DFT results

According to PBEsol, K₂NaInF₆ (I4/m) (on the lattice of Rb2NaInF6) has a minimum optical phonon frequency ω_min at the Γ point (imaginary modes negative) of -48.47 cm-1.
According to vdW-DF-C09, Hg3STe2 (Cmc21) has a ΔHf of -0.2 eV/atom.
According to PBEsol, NbRuIrCo (Pmmm) (-0.8% biaxial strain in the (001) plane) (remark: without LO-TO splitting) has a highest phonon wavenumber at q = 0 (without LO–TO splitting) of 218 cm-1.
According to r2SCAN, In₂AlGaN₂Sb₂ (Pm) has a ΔHf of -0.1 eV/atom.
According to PBEsol, Sc₃TiRh₂ (P4mm) has a cell volume per atom of 18 Å^3/atom.
According to r2SCAN, aluminum monophosphide (AlP) (P4₂/mnm) has a bulk elastic modulus of 84 GPa. When AlP (F-43m) is measured, the bulk modulus is 95 GPa.
At the PBEsol level, K2TlBiI4Br2 (P1) shows a CBM effective mass of 0.47 m_0.
According to PET-OMAD-S+D3(BJ) (machine-learned potential), BeCd₂ZnS₄ (R3m) (-2.4% uniaxial strain along [11-20]) has a cell volume per atom of 20 Å^3/atom.
At the r2SCAN level, wurtzite BeSe (P63mc) (+1.5% shear strain between [1-100] and [11-20]) (remark: without LO-TO splitting) shows a highest phonon wavenumber at q = 0 (without LO–TO splitting) of 560 cm-1. Experimentally, BeSe (F-43m) has a highest zone-centre phonon of 501 cm⁻¹ (film, Raman scattering).
According to LDA, TeO3 (R-3c) has a calculated band-gap energy of 1.6 eV. In the lab, it shows a band gap of 3.25 eV (VF3-type rhombohedral (phase I, beta-TeO3), powder).
At the LDA level, Ta₃NbRh₄ (I4/mmm) shows a ΔHf of -0.5 eV/atom.
According to r²SCAN+rVV10, V₄NiPd (Cmmm) (+1.5% biaxial strain in the (001) plane) has a density of states within about 0.2 eV of the Fermi energy of 1.016 states/eV per atom, an energy difference ΔE with respect to the unstrained lattice of 3.000 meV/atom and an average in-plane normal stress (+ tensile, − compressive) of 2.426 GPa.